{"compound": "ordered HgS0.25Se0.75", "space_group": "No. 156", "method": "Stillinger-Weber (force field)", "remark": "without LO-TO splitting", "highest phonon wavenumber at q = 0 (without LO–TO splitting) [cm^-1]": 335}
{"compound": "WMoS2Se2", "space_group": "P3m1", "method": "LDA", "remark": "doubtful: it includes the strain energy of another functional's geometry", "ΔEf [eV atom⁻¹]": -0.85}
{"compound": "B2 CoAl", "space_group": "Pm-3m", "system": "+1% biaxial strain in the (110) plane, other dimensions held", "method": "r2SCAN", "density of electronic states g(E) within roughly 0.2 eV on either side of the Fermi level [states/eV per atom]": 0.374, "mean magnitude of the group velocity on the Fermi surface [10⁵ m/s]": 3.156, "strain energy [meV/atom]": 3.375, "average in-plane normal stress (+ tensile, − compressive) [GPa]": 4.701}
{"compound": "tetragonal La2CoO4", "space_group": "I4/mmm", "system": "+1% biaxial strain in the (110) plane", "method": "PBE", "density of electronic states g(E) within roughly 0.2 eV on either side of the Fermi level [states/eV per atom]": 0.400, "spin polarisation near the Fermi level [%]": -63.14, "highest spin moment of any atom [μB]": 1.469, "strain energy [meV/atom]": 1.660, "average in-plane normal stress (+ tensile, − compressive) [GPa]": 2.084, "experiment": "unstrained La2CoO4 (Cmce): ordered moment 2.9 μB (for Co)"}
{"compound": "SnGeSi4", "space_group": "No. 2", "system": "uniaxial [010] strain of -1.5%", "method": "GFN1-xTB (tight binding)", "strain energy [meV/atom]": 1.777, "uniaxial normal stress (compression negative) [GPa]": -1.583}
{"compound": "ordered Mg0.5Zn0.5O", "space_group": "No. 156", "system": "uniaxial [0001] strain of -0.8%", "method": "PBE", "theoretical bandgap [eV]": 1.73, "experiment": "Mg0.5Zn0.5O (alloy, P63mc): band gap 4.5 eV (film)"}
{"compound": "AlPO4", "space_group": "No. 4", "method": "PBE", "volume per atom [Å³/atom]": 16.2, "experiment": "AlPO4 (P3121): volume 12.89 Å³/atom (diffraction)"}
{"compound": "cubic perovskite BaMoO3", "space_group": "Pm-3m", "system": "at 20 GPa", "method": "PW91+U", "density of electronic states g(E) within roughly 0.2 eV on either side of the Fermi level [states/eV per atom]": 0.345}
{"compound": "h-ScN", "method": "GW (G₀W₀@PBE)", "theoretical minimum vertical band gap [eV]": 2.195, "experiment": "ScN (rock-salt, Fm-3m): smallest direct gap 2.1 eV"}
{"compound": "Ni7Pd", "space_group": "No. 10", "system": "-1.5% equibiaxial strain in (001)", "method": "PBEsol", "d_max from Pd to its first coordination shell [angstrom]": 2.560, "perpendicular strain ε⊥ along the (001) normal [%]": 0.984}
{"compound": "Au2InSb3", "space_group": "No. 156", "method": "PET-OMat-S (machine-learned potential)", "frequency of the lowest Γ-point optical mode (negative values denote imaginary frequencies) [cm^-1]": -27.16}
{"compound": "ZnLiAgS2", "space_group": "No. 119", "method": "r2SCAN", "electron effective mass [m_0]": 0.15}
{"compound": "Al3AsSb2", "space_group": "Imm2", "method": "WC", "remark": "doubtful: it includes the strain energy of another functional's geometry", "ΔEf [eV atom⁻¹]": -0.22}
{"compound": "B31 NiSi", "method": "PET-OMAD-S (machine-learned potential)", "volume per atom [Å³/atom]": 11.8, "experiment": "volume 12.09 Å³/atom (diffraction)"}
{"compound": "SnHfO4", "space_group": "No. 164", "method": "HSE06", "theoretical minimum vertical band gap [eV]": 3.889}
{"compound": "ordered SnS0.5Se1.5", "space_group": "No. 164", "system": "-1% equibiaxial strain in (0001)", "method": "GLLB-SC", "mh* (harmonic average over directions) [m_0]": 0.556}
{"compound": "AlIn5Pd3", "space_group": "No. 156", "method": "PW91", "density of electronic states g(E) within roughly 0.2 eV on either side of the Fermi level [states/eV per atom]": 0.362}
{"compound": "VMnLiF6", "space_group": "No. 150", "method": "PBE+U", "highest spin moment of any atom [μB]": 4.680}
{"compound": "ReSSe", "system": "nanosheet", "method": "PBEsol", "density of electronic states g(E) within roughly 0.2 eV on either side of the Fermi level [states/eV per atom]": 0.529}
{"compound": "HfZnO3", "space_group": "No. 161", "method": "PBE", "ΔEf [eV atom⁻¹]": -2.65}
{"compound": "TaSrNO2", "space_group": "No. 26", "method": "MACE-MPA-0 (machine-learned potential)", "volume per atom [Å³/atom]": 13.6}
{"compound": "ordered CoGe0.5Si0.5", "space_group": "No. 4", "system": "+1% equibiaxial strain in (001)", "method": "PBEsol", "d_max from Si to its first coordination shell [angstrom]": 2.819, "perpendicular strain ε⊥ along the (001) normal [%]": -0.853}
{"compound": "CoSn2", "space_group": "I4/mcm", "system": "-1.5% biaxial strain in the (001) plane", "method": "PBEsol", "frequency of the lowest Γ-point optical mode (negative values denote imaginary frequencies) [cm^-1]": 105.6}
{"compound": "Cd5S4Se", "space_group": "R3m", "method": "SevenNet-l3i5 (machine-learned potential)", "volume per atom [Å³/atom]": 26.9}